First-principles data

| Compound | Space group | System | Functional | Remark | Result | expt. |
|---|---|---|---|---|---|---|
| post-perovskite calcium iridate | - | (001)-plane biaxial strain: -0.5% | RPBE | - | net moment 0.10 μB/atom | unstrained CaIrO3 (Cmcm): saturation moment per atom = 0.008 μB (polycrystal, 5 K, SQUID magnetometry) |
| Hg3Sb | Fm-3m | - | PBEsol | - | density of states within about 0.2 eV of the Fermi level 0.479 states/eV per atom; mean Fermi velocity 7.926 10⁵ m/s | - |
| CuPt4Ta2Ti3 | No. 99 | - | LDA | - | density of states within about 0.2 eV of the Fermi level 0.943 states/eV per atom | - |
| Heusler SnNiCu2 | - | - | optB88-vdW | - | energy of formation 0.06 eV/atom | SnNiCu2 (alloy, Fm-3m): formation enthalpy = -56.39 kJ/mol (298 K, tin solution drop calorimetry) |
| TaPb2YO6 | No. 38 | uniaxial strain ∥ [010]: +1.5% | PW91 | - | theoretical smallest direct gap 2.940 eV | - |
| Ni2CoSi6 | No. 71 | uniaxial strain ∥ [010]: +2% | PBEsol | - | volume 12.8 Å³/atom | - |
| SnGe7 | Pmm2 | +0.8% biaxial strain in the (001) plane | GFN1-xTB (tight binding) | - | energy relative to the unstrained cell 1.047 meV/atom; mean in-plane stress, positive in tension 0.849 GPa | - |
| ordered Ge0.6Si0.4 | No. 160 | (100)-plane biaxial strain: +3% | PBE | - | theoretical band gap 0.00 eV | Ge0.6Si0.4 (alloy, amorphous): optical gap = 1.41 eV (film, hydrogenated alloy) |
| Pt2Co3Mn3 | No. 115 | - | PBE | - | lattice constant a 3.693 Å; lattice constant c 7.628 Å; density 11.68 g/cm³; mean distance to the nearest neighbour 2.603 Å; shortest distance from Co to its first shell of neighbours 2.599 Å; longest distance from Co to its first shell of neighbours 2.706 Å | - |
| AlNbMo2 | Fm-3m | - | MACE-MPA-0 (machine-learned potential) | without LO-TO splitting | top optical phonon 246 cm-1 | - |
| ordered In0.5Ga0.5AlO3 | No. 8 | (010)-plane biaxial strain: +1.5% | LDA | - | hole mass (harmonic mean over directions) 2.761 m_e | - |
| TaNBr | No. 156 | - | LDA | - | density of states within about 0.4 eV of the Fermi level 0.425 states/eV per atom | - |